First-principles data

Formula & Case & Method & Result & experiment \\
\hline
hcp ruthenium & - & DFT (r2SCAN) & D(E) averaged from about 0.2 eV below to about 0.2 eV above E$_{F}$ 0.757 states/eV per atom; average v$_{F}$ 7.137 10⁵ m/s & - \\
B2 iron monoaluminide & (001) in-plane biaxial strain of +1.6% & revPBE & D(E) averaged from about 0.2 eV below to about 0.2 eV above E$_{F}$ 1.172 states/eV per atom; average v$_{F}$ 2.846 10⁵ m/s; spin polarisation in the vicinity of the Fermi level -78.41 %; highest spin moment of any atom 0.774 Bohr magnetons; E(ε) − E(0) 4.373 meV atom⁻¹; mean biaxial stress (tension positive) 3.311 GPa & unstrained FeAl (Pm-3m): ordered moment = 0 μB (for Fe) \\